{"compound": "MgCdZn2O4", "space_group": "R3m", "method": "MACE-MPA-0 (machine-learned potential)", "volume [Å³ per atom]": 13.4}
{"compound": "scheelite-type CaMoO4", "space_group": "I41/a", "system": "+1.6% biaxial strain in the (100) plane", "method": "LAK", "volume [Å³ per atom]": 13.3, "lab value": "unstrained CaMoO4 (I41/a): volume 12.98 Å³/atom (diffraction)"}
{"compound": "rubidium potassium sodium antimonide RbKNaSb", "space_group": "P63mc", "method": "r2SCAN", "volume [Å³ per atom]": 39.5}
{"compound": "BeCd3SeTe3", "space_group": "Amm2", "method": "PBEsol", "volume [Å³ per atom]": 29.4}
{"compound": "palladium telluride Pd3Te8", "space_group": "R-3", "system": "at a pressure of 2 GPa", "method": "PBEsol", "volume [Å³ per atom]": 23.8}
{"compound": "Co3Al4", "space_group": "I4/mmm", "method": "r2SCAN+rVV10", "volume [Å³ per atom]": 12.5}
{"compound": "strontium lanthanum manganese oxide Sr2LaMn2O7", "space_group": "I4mm", "system": "↑↓↑↓ spin stacking of (110) planes", "method": "PBEsol", "volume [Å³ per atom]": 12.1}
{"compound": "W3MoSi8", "space_group": "Cmmm", "system": "+2.4% biaxial strain in the (010) plane", "method": "r2SCAN", "volume [Å³ per atom]": 14.0}
{"compound": "intermetallic Mg2Y3Sn", "space_group": "P-3m1", "system": "(0001) in-plane biaxial strain of -2.4%", "method": "SevenNet-0 (machine-learned potential)", "volume [Å³ per atom]": 26.7}
{"compound": "NiGeF4", "space_group": "Pmn21", "method": "PBEsol", "volume [Å³ per atom]": 13.3}
{"compound": "Hg2MgTe3", "space_group": "P-3m1", "method": "PBEsol", "volume [Å³ per atom]": 26.9}
{"compound": "L12 Fe3Ga", "method": "r2SCAN", "volume [Å³ per atom]": 12.2, "lab value": "volume 12.45 Å³/atom (diffraction)"}
{"compound": "intermetallic Ta2WMoCo8", "space_group": "P3m1", "method": "BEEF-vdW", "remark": "doubtful", "volume [Å³ per atom]": 12.5}
{"compound": "yttrium gold oxide YAuO2", "space_group": "P63/mmc", "method": "SCAN", "volume [Å³ per atom]": 16.4}
{"compound": "intermetallic CaCoSn", "space_group": "P4/nmm", "method": "PET-OMat-S (machine-learned potential)", "volume [Å³ per atom]": 22.5}
{"compound": "alpha-nickel molybdate", "system": "(100) in-plane biaxial strain of +2.4%", "method": "SevenNet-l3i5 (machine-learned potential)", "volume [Å³ per atom]": 13.1}
{"compound": "calcium lanthanum zirconium oxide CaLa2ZrO6", "space_group": "R-3", "method": "MACE-MPA-0 (machine-learned potential)", "volume [Å³ per atom]": 15.4}
{"compound": "strontium bismuth oxide Sr3BiO6", "space_group": "R-3", "system": "under uniaxial strain of -0.5% in the [0001] direction", "method": "PBEsol", "volume [Å³ per atom]": 16.3}
{"compound": "cobalt titanate (CoTiO3)", "space_group": "Pnma", "method": "PBEsol", "volume [Å³ per atom]": 9.7, "lab value": "CoTiO3 (R-3): volume 10.31 Å³/atom (diffraction)"}
{"compound": "Pb5SnSe6", "space_group": "P-3m1", "system": "+2% biaxial strain in the (11-20) plane", "method": "PBEsol", "volume [Å³ per atom]": 28.8}
{"compound": "CsZn4P3", "space_group": "R-3m", "method": "MACE-MPA-0 (machine-learned potential)", "volume [Å³ per atom]": 22.2, "lab value": "CsZn4P3 (P4/mmm): volume 21.56 Å³/atom (200 K, diffraction)"}
{"compound": "HfAlCN", "space_group": "P3m1", "method": "r2SCAN", "volume [Å³ per atom]": 11.1}
{"compound": "intermetallic Ti2TaAl3", "space_group": "Cmmm", "system": "under uniaxial strain of -1.2% in the [100] direction", "method": "r2SCAN", "volume [Å³ per atom]": 16.1}
{"compound": "In2ZrBr2I4", "space_group": "C2/m", "method": "PBEsol", "volume [Å³ per atom]": 35.8}
{"compound": "Ir3Te2", "space_group": "R32", "method": "SCAN", "volume [Å³ per atom]": 19.3}
{"compound": "AlSeCl", "space_group": "Pmmn", "method": "r2SCAN+D3(BJ)", "volume [Å³ per atom]": 21.4}
{"compound": "barium cuprate (BaCuO2)", "space_group": "Cmmm", "method": "BEEF-vdW", "volume [Å³ per atom]": 16.0}
{"compound": "Sc2VPO8", "space_group": "I-4m2", "system": "at a pressure of 1.5 GPa", "method": "PET-OMat-S (machine-learned potential)", "volume [Å³ per atom]": 11.4}
{"compound": "Sc5CuSe6S2", "space_group": "R3m", "system": "-0.5% biaxial strain in the (0001) plane", "method": "PBEsol", "volume [Å³ per atom]": 22.5}
{"compound": "KB2SbO6", "space_group": "R-3", "method": "SevenNet-0 (machine-learned potential)", "volume [Å³ per atom]": 13.1, "lab value": "KB2SbO6 (Cc): volume 12.15 Å³/atom (293 K, diffraction)"}
{"compound": "LuSF", "space_group": "R-3m", "method": "r2SCAN+D3(BJ)-ATM", "volume [Å³ per atom]": 18.1, "lab value": "volume 18.72 Å³/atom (diffraction)"}
{"compound": "thallium copper indium chloride TlCu2InCl6", "space_group": "R-3", "system": "under uniaxial strain of -2.25% in the [11-20] direction", "method": "PBEsol", "volume [Å³ per atom]": 26.9}